Simulation summary

We ran HSE06@PBE on the (0 1 0) surface plane of Be3Zn3S4Se2 [Cm] (film thickness 16.8 Å) and found that its ionization potential is 6.8 eV.
We ran PBE0@PBE on the (11-20) surface plane of GaAlP2 [P3m1] (film thickness 3.9 Å) and found that its ionization potential is 6.7 eV.
When the (0 1 0) surface plane of InGa2P2As [Cm] (film thickness 8.0 Å) is calculated with LDA, the ionization potential is 5.4 eV.
When the (11-20) surface of CuPt-ordered InAlP2 [R3m] (4.0 Å film) is calculated with HSE03, the ionization potential is 6.1 eV.
When a freestanding sheet of WMoSe4 [Pmmn] (number of layers: 4) is calculated with PBE+D3(BJ), the ionization potential is 4.9 eV.
When the (11-20) surface plane of Pb2TeS [R-3m] (film thickness 8.7 Å) is calculated with LDA, the ionization potential is 4.9 eV.
We ran PBE on the (110) surface of HfPtS2Se2 [Imm2] (5.3 Å film) and found that its ionization potential is 5.5 eV.
When the (0 1 0) surface plane of Ga3Al2P4As [Cm] (film thickness 5.8 Å) is calculated with PBE, the ionization potential is 5.3 eV.
When a freestanding sheet of Hf3Zr2S10 [C2/m] (1-layer) is calculated with PBE+D3(BJ), the ionization potential is 6.3 eV.
We ran optB86b-vdW on a sheet of InS and found that its ionization potential is 6.5 eV.
When the (10-10) surface plane of wurtzite ZnO [P6_3mc] (film thickness 5.7 Å) is calculated with PBEsol, the ionization potential is 5.9 eV. Measurements on the (10-10) surface of ZnO (P63mc) find an ionisation energy of 8 eV ((10-10) face).
When a freestanding sheet of Ga3TeSe2 is calculated with PBEsol, the ionization potential is 5.6 eV.
We ran r2SCAN on the (1 1 0) surface plane of LaSO [Cmce] (film thickness 5.4 Å) and found that its ionization potential is 4.2 eV.
When a film, in (110) orientation, of Ge2N2O (~9 Å thick) is calculated with PBE+D3(BJ), the ionization potential is 6.8 eV.
We ran HSE06@PBE on a freestanding sheet of InGaSe2 [P6_3mc] (number of layers: 2) (remark: doubtful) and found that its ionization potential is 6.1 eV.
When the (1 1 0) surface plane of β-SiC (H-capped slab of thickness 7.7 Å) is calculated with LDA, the ionization potential is 5.3 eV.
When the (0 1 0) surface plane of KLiAu2S2 [Amm2] (film thickness 5.9 Å) is calculated with HSE06@PBE (remark: doubtful: the cells may differ in a second way, such as a distortion that only some of them made, so their differences needn't come from the stated change), the ionization potential is 5.4 eV.
We ran PBE on the (1 1 0) surface plane of roquesite (CuInS2) (film thickness 9.9 Å) and found that its ionization potential is 5.1 eV. In the lab, CuInS2 (I-42d) shows an ionisation energy of 5.05 eV.
We ran PBEsol on a freestanding sheet of HfS2 and found that its ionization potential is 6.3 eV.
We ran r²SCAN+D4 on the (10-10) surface plane of Na2ThF6 [P-62m] (film thickness 10.4 Å) and found that its ionization potential is 8.4 eV.
When the (0 0 1) surface plane of c-Si (H-capped slab of thickness 9.6 Å) is calculated with LDA, the ionization potential is 5.2 eV.
We ran PBE on the (0 1 0) surface plane of InGaAl2P4 [Cm] (film thickness 9.8 Å) and found that its ionization potential is 5.5 eV.
We ran PBEsol on the (0 0 1) surface plane of SnGeO4 [P-42_1m] (film thickness 12.2 Å) and found that its ionization potential is 5.9 eV.
When the (11-20) surface of InGaN2 [P3m1] (5.0 Å film) is calculated with HSE06@PBE, the ionization potential is 6.1 eV.